## Ca2SCl2 (space group R-3m)
rev-vdW-DF2 results
calculated direct band gap: 4.150 eV

## CsPbBr3 (space group R-3c), -3% biaxial strain in the (0001) plane
ωB97X results
calculated direct band gap: 6.527 eV
strain energy: 7.214 meV/atom
half-trace of the in-plane stress tensor (compression negative): -0.895 GPa

## Pb3Mg2S5 (space group R-3m), -1% uniaxial strain parallel to [1-100]
r2SCAN meta-GGA results
calculated direct band gap: 1.300 eV

## Mo2CaO4 (space group I41/amd), under uniaxial strain of +3.6% in the [100] direction, other dimensions fixed
HSE06 hybrid DFT results
calculated direct band gap: 2.175 eV
maximum local spin moment: 1.827 Bohr magnetons
strain energy: 15.23 meV/atom
uniaxial tensile stress (negative in compression): 10.72 GPa

## Mg3NSb (space group Pm-3m)
GLLB-SC results
calculated direct band gap: 2.201 eV
expt.: Mg3NSb (Pm-3m): smallest direct gap = 1.3 eV (film, 295 K, optical absorption onset)

## stannite-type InZn2CuS4, +1.6% uniaxial strain parallel to [110]
r2SCANh results
calculated direct band gap: 1.874 eV

## LiVF6 (space group C2/m)
LDA (VWN) results
calculated direct band gap: 3.059 eV

## SiO2 (space group C2221)
TASK results
calculated direct band gap: 8.745 eV
expt.: SiO2 (P42/mnm): optical gap = 8.75 eV (single crystal, 290 K, optical absorption threshold)

## ordered Ga0.75Al0.25P0.5As0.5 (space group P3m1)
HSE06 hybrid DFT results
calculated direct band gap: 1.832 eV

## ReBa2H7 (space group Cm), +0.8% (001) biaxial strain
HSE06 hybrid DFT results
calculated direct band gap: 2.657 eV

## ordered In1.5Al0.5S3 (space group Cm), P = 6 GPa
DFT-LDA results
remark: doubtful: the cell's symmetry or starting geometry may have kept it from a lower structure
calculated direct band gap: 0.529 eV

## N2S3O (space group Cc), P = 8 GPa
TASK results
calculated direct band gap: 2.346 eV